Simulation summary

Task: estimate the DFT-PBE result for cubic perovskite SrNbO3 (+0.75% biaxial strain in the (110) plane).
Answer: volume per atom 13.5 Å3/atom
When unstrained SrNbO3 (Pnma) is measured, the volume is 13.07 Å³/atom (diffraction).

Task: estimate the PET-OMat-S (machine-learned potential) result for tetragonal BaNi2GePb [I4mm, no. 107] (remark: without LO-TO splitting).
Answer: ω_max(Γ) 245 cm-1

Q: What does MACE-MPA-0 (machine-learned potential) give for hexagonal Mg4As2Se [P-6m2, no. 187]?
A: The formation energy is -0.62 eV atom⁻¹.

Task: estimate the SevenNet-0 (machine-learned potential) result for tetragonal Ba2ZrRuO6 [P4/mmm, no. 123].
Answer: lowest Γ-point phonon frequency excluding acoustic modes (imaginary reported as negative) 74.57 cm-1